DFT results

HSE06 predicts that wurtzite-stannite CdCu2GeS4 (uniaxial strain ε = -1.6% along [001]) has a lattice parameter along the a axis of 7.774 Å, a unit-cell parameter b of 6.612 Å, a cell length c of 6.216 Å, a density of 4.577 g/cm^3, an average nearest-neighbor distance of 2.286 Å and a smallest first-neighbour distance of sulfur of 2.226 Å. Measurements on CdCu2GeS4 (orthorhombic wurtzite-like, Pmn21) find a = 7.702, b = 6.549, c = 6.293 Å (diffraction, on the paper's own axes). Measurements on unstrained CdCu2GeS4 (orthorhombic, Pmn21) find a density of 4.6 g/cm³ (from X-ray cell). r2SCAN gives rhombohedral Al2InSc2N5 (space group R3m) (at 1.5 GPa) a lattice parameter along the a axis of 3.081 Å, a cell length c of 37.81 Å, a density of 5.270 g/cm^3, an average nearest-neighbor distance of 2.157 Å and an average distance from the Al site to its 6 nearest neighbors of 2.107 Å.